Calculated properties

Crystal	Symmetry	Case	measured	Theory	Result
monoclinic HfTa$_3$N$_6$	P2$_1$/m	(3 0 -1) surface	-	r²SCAN	work function 4.76 eV
monoclinic Gd$_2$Ni$_2$O$_5$	Cc	-	-	r²SCAN+U	volume 12.9 Å³ per atom
MnFeB2	Amm2	-	-	r²SCAN+DMFT at 600 K with a fixed double counting	resistivity's change with a tenth of the assumed scattering rate 17 %; electrons' thermal conductivity at 600 K by DMFT 14.54 W/(m K)
VFe6Ge	P4/mmm	-	-	r²SCAN	energy of formation -0.07 eV per atom
Hf4ZrC4	P-1	(1-20) surface	-	r²SCAN	surface energy 1.94 J/m²
rhombohedral Mg$_2$Pd$_3$In	R-3m	-	-	r²SCAN	spin polarisation of the current, negative for the minority spin 0.00 %; lowest plasma frequency of any direction 4.10 eV; highest plasma frequency of any direction 5.98 eV; resistivity times mean free path 16.5 10⁻¹⁶ Ω m²; resistivity times mean free path, along the best axis 11.3 10⁻¹⁶ Ω m²; resistivity times mean free path, along the worst axis 21.5 10⁻¹⁶ Ω m²
monoclinic Al$_2$Te$_2$Se	Cc	-	-	r²SCAN+rVV10	net moment 0.00 μB per atom
rhombohedral ordered Hg$_{0.2}$Cd$_{0.8}$Te	R3m	-	-	r²SCANh	energy of formation -0.54 eV per atom
orthorhombic CaAu$_2$	Imma	-	-	r²SCAN+rVV10	energy of formation -0.72 eV per atom
tetragonal ordered Mg$_{0.25}$Cd$_{0.25}$Zn$_{0.5}$Se	I-42m	(1 0 2) surface	-	r²SCAN+rVV10	surface energy 0.54 J/m²
orthorhombic GdMg$_2$Cu	Cmcm	-	-	r²SCAN	shear modulus 30 GPa; Young's modulus 75 GPa
rhombohedral Sc$_3$Zr$_5$N$_8$	R-3m	-	-	r²SCAN	spread of the superconducting gap over the Fermi surface in r2SCAN 42 %; coherence length without defects in r2SCAN 116 nm; London penetration depth without defects in r2SCAN 38 nm; product of λ and the phonons' mean square energy in r2SCAN 1147 meV²; logarithmic mean energy of the phonons that couple in r2SCAN 35.8 meV
cubic AgTe$_2$	Pa-3	-	-	r²SCAN	free path beyond which half of the heat is carried at 300 K by the Boltzmann equation in r2SCAN 8.7 nm; share of the heat-carrying phonons' scattering that is by four-phonon collisions at 300 K by the Boltzmann equation in r2SCAN 11.0 %; rise in the lattice thermal conductivity in r2SCAN at 300 K with one isotope of each element 0.2 %
tetragonal ordered AgIn$_{0.5}$Ga$_{0.5}$Se$_2$	I-4	-	-	DD-r²SCANH with spin-orbit coupling	excess of the least direct gap over the band gap by DD-r2SCANH 0.00 eV
hexagonal YPd$_2$In	P6$_3$/mmc	(0001) surface	-	r²SCAN	surface energy 1.26 J/m²
hexagonal YPt$_2$In	P6$_3$/mmc	-	-	r²SCAN	shear modulus 41 GPa; Young's modulus 111 GPa
orthorhombic PbGa$_2$O$_4$	Ama2	-	-	r²SCANh	energy of formation -1.86 eV per atom
tetragonal CdP$_2$	-	-	band gap 2.06 eV (single crystal, 300 K)	HSE06	computed band gap 2.13 eV
chalcopyrite AgAlSe$_2$	-	temperature: 300	-	Boltzmann equation in the hybrid HSE06	mean lattice thermal conductivity at 300 K by the Boltzmann equation in HSE06 1.16 W/(m K); lattice thermal conductivity in its worst direction at 300 K by the Boltzmann equation in HSE06 1.04 W/(m K); ratio of the best direction's lattice thermal conductivity to the worst's at 300 K by the Boltzmann equation in HSE06 1.18; mean width of the phonons, as a share of their frequency, at 300 K by the Boltzmann equation in HSE06 3.89 %; share of the lattice thermal conductivity that is tunnelling between modes at 300 K by the Boltzmann equation in HSE06 10.04 %
hexagonal LuZnSn	P6$_3$/mmc	-	-	r²SCAN	resistivity at 300 K 23.6 μΩ cm
cubic Mn$_2$VGa	Fm-3m	-	-	r²SCAN	computed band gap 0.00 eV
orthorhombic HoScO$_3$	Pnma	(0 0 1) surface	-	r²SCAN	surface energy 1.53 J/m²
monoclinic Li$_2$HfS$_3$	C2/m	-	-	harmonic phonons in HSE06 (as a correction to r²SCAN's)	root-mean-square displacement of Li along one axis at 298 K by HSE06 0.171 Å; mean frequency of Li's vibrations by HSE06 221 cm⁻¹
orthorhombic AgHgSeF	Pmma	-	-	r²SCAN	volume 21.6 Å³ per atom